rutile SnO₂ | HISS | calculated HISS band gap: 4.02 eV | calculated HISS minimum direct gap minus fundamental gap: 0.00 eV; vs observed: band gap = 3.5 eV (approximate)
Ba1 La1 Pb1 (space group I4/mmm, tetragonal) | DFT-r2SCAN | average volume per atom: 41.2 Å³ per atom
NaCl-type HgTe | r²SCAN+rVV10 | average volume per atom: 27.6 Å³ per atom; vs observed: HgTe (F-43m): volume = 33.50 Å³/atom (diffraction)
Nb3 S3 Se1 (space group P2₁/m, monoclinic) | r²SCAN+rVV10 | E_f: -1.25 eV atom⁻¹
Gd1 Te4 U1 (space group Imm2, orthorhombic) | DFT-r2SCAN | E_f: -1.24 eV atom⁻¹
CoTi3S6 (space group R-3), (11-26) surface | DFT-r2SCAN | specific surface energy: 0.51 J/m^2
half-Heusler YNiBi (space group F4̄3m, cubic) | DFT-r2SCAN | volumetric mass density: 8.83 g cm⁻³ | energy above the convex hull of competing phases: -3 meV/atom | atomisation energy per atom: 4.44 eV atom⁻¹
Cu6AgGa6 (space group Immm), (010) surface | DFT-r2SCAN | specific surface energy: 1.00 J/m^2